Calculated properties

Experiment gives BaZrO3 (Pm-3m) a shear modulus of 103 GPa (cubic perovskite), a Young's modulus of 243 GPa and a Poisson's ratio of 0.237 (polycrystal, 96% dense, 298 K).
Task: estimate the DFT (PBE) result for cubic perovskite BaZrO₃.
Answer: shear modulus (Hill average) 92.72 GPa, Young's modulus (Hill average) 230.6 GPa, elastic constant C11 290.2 GPa, elastic constant C12 79.45 GPa, elastic constant C44 85.13 GPa and Poisson's ratio (Hill average) 0.243

Measurements on Gd2O3 (Ia-3) find a volume of 15.70 Å³/atom (diffraction).
Q: What does DFT (PBEsol) give for hexagonal Gd₂O₃?
A: The volume is 13.9 Å³/atom.

Task: estimate the DFT (PBEsol) result for the (111) cubic Cl6 Cs2 Ge1 surface (#225) (11.8 Å thick film).
Answer: mean distance to the nearest neighbour 2.589 Å, distance between the film's outermost nuclei 8.629 Å and shortest distance between two atoms 2.303 Å

Task: estimate the DFT (PBEsol) result for the (11-20) surface of B2NP (R3m) (4.3 Å film).
Answer: surface energy 1.11 J/m2